Computed values

Compound & Symmetry & Method & Remark & Result & measured \\
\hline
SrSb$_2$S$_4$ & Cmcm & r2SCAN+rVV10 & - & mean Sr Bader volume 19.0 Å³; mean Sb Bader volume 19.8 Å³; mean S Bader volume 28.3 Å³ & - \\
scandium iodide (ScI$_3$) & R-3 & HSE06 & - & calculated direct gap E$_g$^dir 3.29 eV; calculated band gap in the presence of spin-orbit coupling 2.65 eV; calculated direct gap E$_g$,dir with spin-orbit coupling included 3.00 eV & - \\
Ni8RhS8 & Fm-3m & r2SCAN & - & Ni 3d partial density of states at the Fermi level per eV per Ni atom 0.87; Rh 4d partial density of states at the Fermi level per eV per Rh atom 0.56; S 3p partial density of states at the Fermi level per eV per S atom 0.56 & - \\
CaPd$_3$Bi$_2$ intermetallic & C2/m & r2SCAN & - & E$_{form}$ -0.52 eV/atom & - \\
C7H8ClN3O4 & Cc & r2SCAN+rVV10 & - & mean atomic volume 9.9 Å³ per atom & volume 10.35 Å³/atom (100 K, diffraction) \\
CoSbS & P2$_1$3 & r2SCAN & - & S 3p electron count per atom (filled states) 4.6; occupied S 3p band centre relative to the VBM -4.15 eV & - \\
Sc$_2$RuPdGa$_4$ intermetallic & Amm2 & r2SCAN & elastically unstable & theoretical density 7.16 g/cm3 & - \\
MgICl & P2$_1$/m & r2SCAN & - & r²SCAN energy gap without spin-orbit interaction 4.37 eV & - \\